| Crystal | Space group | System | Functional | Remark | Result | experimental value |
|---|---|---|---|---|---|---|
| InAl3O6 | R3 | - | DFT-r2SCAN | - | volume per atom 9.4 Å³/atom | - |
| monoclinic HfPtS4 | P2/m, monoclinic | on the lattice of HfPtSe4 | PBE+D3(BJ) | - | ⟨d_NN⟩ 2.465 Å; ⟨d⟩ from the S site to its 3 NNs 2.508 Å | - |
| orthorhombic SnO2 | Pbca, orthorhombic | - | DFT-PBE | - | volumetric mass density 6.323 g/cm^3; ⟨d_NN⟩ 2.077 Å; lattice parameter a 5.565 Å; cell length b 9.766 Å; cell length c 5.826 Å; ⟨d⟩ from the Sn site to its 6 NNs 2.094 Å | SnO2 (phase not stated): density = 6950 kg/m³ (tetragonal) |
| orthorhombic ordered Sn0.2Si0.8C | Imm2, orthorhombic | -1.5% biaxial strain in the (001) plane | DFT-PBE | - | calculated E_g^dir 1.042 eV | - |
| InGa5Te6 | - | two-dimensional crystal, -1.2% biaxial strain in its plane | r2SCAN+D3(BJ) | - | calculated bandgap energy 1.75 eV | - |
| monoclinic WTi2SnS8 | C2/m, monoclinic | - | PET-OMAD-S (machine-learned potential) | - | heat of formation -0.90 eV per atom | - |
| Mn6AlGaC2 | Fm-3m | no spin | WC | doubtful: it includes the strain energy of another functional's geometry | total energy relative to the ferromagnetically initialized calculation 130.5 meV per Mn atom | - |
| hexagonal WN | P63mc, hexagonal | started as P63mc | PET-OMAD-S (machine-learned potential) | - | heat of formation -0.39 eV per atom | WN (phase not stated): formation enthalpy = -24 kJ/mol |
| monoclinic YSc2InN4 | P2/m, monoclinic | - | DFT-r2SCAN | - | Debye temperature Θ_D from the average sound velocity 667.2 K | - |
| orthorhombic ordered InOCl0.5Br0.5 | Pmm2, orthorhombic | - | SevenNet-0+D3(BJ) (machine-learned potential) | - | isotropic shear modulus μ (Hill approximation) 17.09 GPa; Hill Young's modulus E_H 42.31 GPa | - |
| trigonal Ti2Co2NiSi4 | P3m1, trigonal | -1.5% biaxial strain in the (11-20) plane | DFT-PBEsol | - | lattice parameter a 3.717 Å; cell length c 9.986 Å; volumetric mass density 5.262 g/cm^3; ⟨d_NN⟩ 2.313 Å; shortest Ni nearest-neighbour distance 2.312 Å; distance from Ni to its farthest first-shell neighbor 2.462 Å | - |
| HfZrTiSe6 | - | two-dimensional crystal | DFT-PBEsol | - | work function 5.27 eV | - |
| hexagonal NiAs | P63/mmc, hexagonal | started as wurtzite | SevenNet-l3i5 (machine-learned potential) | - | heat of formation -0.07 eV per atom | formation enthalpy = -72 kJ/mol (hexagonal, 298 K) |
| Fe3Ge | Pm-3m | - | revTPSS | - | density of states N(E) averaged over approximately E_F ± 0.2 eV 0.636 states/eV per atom; average electron speed at the Fermi level 2.804 10⁵ m/s; spin polarization around the Fermi energy -48.52 %; largest single-site spin moment (m_max) 2.159 Bohr magnetons | ordered moment = 2.2 μB (for Fe, by magnetisation measurements) |
| monoclinic AsGa2Al3N6 | Cm, monoclinic | on the lattice of InGa2Al3N6 | DFT-PBEsol | doubtful: a control may not isolate what it is meant to, or may not be quite as described | ⟨d_NN⟩ 1.897 Å; ⟨d⟩ from the As site to its 4 NNs 2.085 Å | - |
| orthorhombic Al3P2As | Imm2, orthorhombic | - | PET-OMat-S (machine-learned potential) | - | isotropic shear modulus μ (Hill approximation) 44.02 GPa; Hill Young's modulus E_H 111.0 GPa; Poisson's ratio ν_H in the Hill approximation 0.260; Vickers hardness H_V from an empirical formula 6.648 GPa; longitudinal sound velocity v_l (polycrystalline) 6.992 km/s; polycrystalline transverse sound velocity 3.982 km/s | - |
| cubic GaTiO3 | Pm-3m, cubic | - | DFT-PBE | - | volume per atom 11.6 Å³/atom | - |
| CdI2-type MgCl2 | - | +1.5% biaxial strain in the (0001) plane | rVV10 | - | volume per atom 22.8 Å³/atom | unstrained MgCl2 (P-3m1): volume = 22.68 Å³/atom (diffraction) |
| PbSiP2 | P3m1 | - | r2SCAN+D3(BJ) | doubtful | hole effective mass (harmonic mean over directions) 0.466 m_0 | - |
| rhombohedral Zr5C2N3 | R-3m, rhombohedral | +2.4% biaxial strain in the (0001) plane | DFT-PBE | - | density of states N(E) averaged over approximately E_F ± 0.2 eV 0.250 states/eV per atom | - |
| orthorhombic HgGeSe2 | Pmn21, orthorhombic | - | DFT-PBEsol | - | volume per atom 23.5 Å³/atom | - |
| tetragonal RbSn2PCl6 | P4/mmm, tetragonal | - | PBE+D3(BJ) | - | density of states N(E) averaged over approximately E_F ± 0.2 eV 1.423 states/eV per atom | - |
| cubic AuSiAs | F-43m, cubic | on the lattice of NiSiAs | DFT-PBEsol | - | lowest optical phonon frequency at Γ (imaginary shown as negative) 245.2 1/cm | - |
| cubic AgCaLaTeO6 | F-43m, cubic | - | MACE-MPA-0 (machine-learned potential) | - | heat of formation -1.86 eV per atom | - |
| trigonal ordered In0.25Ga0.25Al0.5P | P3m1, trigonal | P3m1 order with 20% unlike pairs | MACE-MPA-0 (machine-learned potential) | - | relative energy vs. the P3m1 ordering with 40% heteroatomic pairs 4.167 meV atom⁻¹ | - |
| gamma-TeO2 | P212121, orthorhombic | - | SevenNet-l3i5 (machine-learned potential) | - | volume per atom 16.8 Å³/atom | volume = 15.23 Å³/atom (diffraction) |
| orthorhombic ordered Zr0.5Ti0.5TaSi2 | Pmm2, orthorhombic | - | DFT-PBEsol | - | heat of formation -0.46 eV per atom | - |
| tetragonal InGaAlN3 | I4mm, tetragonal | - | SevenNet-0 (machine-learned potential) | without LO-TO splitting | highest optical phonon frequency at Γ 651 1/cm | - |
| hexagonal Ti4ZnSnC2 | P-6m2, hexagonal | - | DFT-PBEsol | - | density of states N(E) averaged over approximately E_F ± 0.2 eV 0.450 states/eV per atom | - |
| Al4SeS3 | P3m1 | - | PET-OMat-S+D3(BJ) (machine-learned potential) | without LO-TO splitting | highest optical phonon frequency at Γ 483 1/cm | - |
| tetragonal ordered KTa0.5Nb0.5O3 | P4/mmm, tetragonal | - | mBJ | - | calculated bandgap energy 2.71 eV | KTa0.5Nb0.5O3 (alloy): band gap = 3.6 eV |
| hcp Fe | P63/mmc | -1.5% uniaxial strain along [11-20] | DFT-PBEsol | doubtful | density of states N(E) averaged over approximately E_F ± 0.2 eV 1.237 states/eV per atom; average electron speed at the Fermi level 3.669 10⁵ m/s | - |